Calculated properties

* 4H-SnS2 (space group P63mc), Li substituting for Sn, 1 in 8: HSE06 calculated largest energy gap near the Fermi level 0.639 eV, calculated energy separation between the highest filled and lowest empty states 0.000 eV, total spin magnetic moment of the cell 3 Bohr magnetons, maximum site-projected spin moment 0.320 Bohr magnetons [experiment: undoped SnS2 (4-layer polytype, P63mc): band gap 2.22 eV (optical absorption)]
* Fe₂P₂O₇ (space group No. 12), neutral O-site vacancy (site 1 of 3), cell size N_atoms = 33: SCAN0 (remark: doubtful) calculated largest energy gap near the Fermi level 4.897 eV
* RuAl2 (space group Fddd): N12-SX calculated largest energy gap near the Fermi level 0.774 eV, calculated energy separation between the highest filled and lowest empty states 0.774 eV [experiment: band gap 0.3 eV (polycrystal, 95% dense, Arrhenius fit of resistivity above 500 K)]
* beta-ZnMoO₄, substitutional Ir on the Zn site, 1 of 4 replaced: HSE06 (remark: doubtful) calculated largest energy gap near the Fermi level 1.645 eV [experiment: ZnMoO4 (P2/c): optical gap 3.17 eV (at an unstated temperature, by optical absorption, on a powder of microcrystals)]
* In₂Ga₃Al₃N₈ (space group No. 8), neutral Al on the Ga site (site 2 of 3), cell size N_atoms = 32: r2SCAN+D4 calculated largest energy gap near the Fermi level 1.944 eV, calculated energy separation between the highest filled and lowest empty states 1.944 eV
* trirutile MgTa₂O₆, substitutional Te on the Mg site, 1 of 4 replaced: HSE06 (remark: doubtful: the moment doesn't fit the electron count, so bands are partly filled on this k-mesh) calculated largest energy gap near the Fermi level 2.280 eV, calculated energy separation between the highest filled and lowest empty states 0.000 eV, total spin magnetic moment of the cell 1.25 Bohr magnetons, maximum site-projected spin moment 0.671 Bohr magnetons [experiment: undoped MgTa2O6 (P42/mnm): band gap 4.28 eV (absorption edge in optical transmission)]
* Al₇P₂As₃Sb₂ (space group No. 160): TASK calculated largest energy gap near the Fermi level 1.110 eV, calculated energy separation between the highest filled and lowest empty states 1.110 eV
* Ga₃Al₃B₂P₈ (space group No. 160): HSE06 calculated largest energy gap near the Fermi level 1.616 eV, calculated energy separation between the highest filled and lowest empty states 1.616 eV
* Rb₅SrK₂Zn₄Ge₄ (space group No. 8), far configuration: rev-vdW-DF2 calculated largest energy gap near the Fermi level 0.210 eV, calculated energy separation between the highest filled and lowest empty states 0.000 eV
* 2H-WTe2 (space group P63/mmc), Sb substituting for Te, 1 in 16: r2SCAN+rVV10 calculated largest energy gap near the Fermi level 0.599 eV, calculated energy separation between the highest filled and lowest empty states 0.000 eV [experiment: WTe2 (1T' monolayer, Pmn21): band gap 0.06 eV (monolayer, film, doped, ARPES)]
* SnGe₂STe₂ (space group No. 156): LDA calculated largest energy gap near the Fermi level 0.557 eV, calculated energy separation between the highest filled and lowest empty states 0.557 eV
* beta-InSe (space group P63/mmc), Sc substituting for In, 1 in 16: DD-r2SCANH calculated largest energy gap near the Fermi level 1.607 eV, calculated energy separation between the highest filled and lowest empty states 1.607 eV [experiment: undoped InSe (P63/mmc): band gap 1.34 eV (12 K, photoluminescence)]